Crystal; Space group; Case; Functional; Remark; Result; measured
Mo3S8W; No. 187; -; GFN1-xTB (tight binding); doubtful: it relaxed to a cell whose proportions differ from the given one's by over 8%; CBM effective mass 0.90 m₀; -
MgO2Zn; No. 8; Cm-ordered, unlike-pair fraction 56%; GGA-PBE; -; "unit-cell edge length a 11.88 angstrom; cell parameter along the b axis 3.302 angstrom; unit cell dimension c 7.747 angstrom; mass density 4.116 g/cm^3; average nearest-neighbor distance ⟨d_NN⟩ 1.990 angstrom; interaxial angle β in the conventional cell 104.1 °"; -
C2Nb2STa2Te; No. 25; +1% uniaxial deformation along [010]; RPBE; -; computed E_gap 0.00 eV; -
Bi2O2S; No. 139; cell parameters taken from Bi2O2Se; HSE06+D3(BJ); -; computed E_gap 1.48 eV; -
AgCrSe2; No. 160; +1% (0001) biaxial strain, out-of-plane dimension fixed; GGA-PBE; -; lowest Γ-point phonon frequency excluding acoustic modes (imaginary reported as negative) 39.27 cm⁻¹; -
Ga2SeTe; -; two-dimensional structure, uniaxial Δa/a_0 = +2% at fixed transverse dimensions, with a the shortest lattice vector; PET-OMat-S (machine-learned potential); -; lowest Γ-point phonon frequency excluding acoustic modes (imaginary reported as negative) 47.12 cm⁻¹; -
HfZr4N5; Immm; at 4 GPa; GGA-PBE; -; mean density of states in a window of roughly ±0.2 eV centred on E_F 0.309 states/eV per atom; -
MoN2Ti; No. 194; +1% biaxial strain parallel to (0001); GGA-PBEsol; -; computed E_gap 0.00 eV; -
vacancy-ordered double perovskite Cl6HfRb2; No. 225; -; MACE-MPA-0 (machine-learned potential); -; atomic volume 31.8 Å3/atom; -
Br4CuSc; No. 12; -; PBE+D3(BJ); -; atomic volume 26.0 Å3/atom; -
orthorhombic SbZn; No. 61; +2% uniaxial deformation along [100]; r2SCAN meta-GGA; without LO-TO splitting; ω_max(Γ) 197 cm⁻¹; unstrained SbZn (orthorhombic, Pbca): highest zone-centre phonon = 195 cm⁻¹ (single crystal, infrared reflectivity)
Al5BN6; No. 156; 7.5 GPa; r2SCAN meta-GGA; -; hole eff. mass (directional harmonic avg.) 0.850 m₀; -
AgReO4; I41/a; -; r2SCAN meta-GGA; -; bulk modulus B_0 48 GPa; bulk modulus = 31 GPa
Ta3CoAl2C; Fd-3m; -; GGA-PBE; -; E_form -0.58 eV/atom; -
Ni2PtSi4Zr; No. 6; -; GGA-PBE; -; mean density of states in a window of roughly ±0.2 eV centred on E_F 0.382 states/eV per atom; -
CoFePt; No. 107; -; GGA-PBEsol; -; net magnetization 1.56 μB per atom; -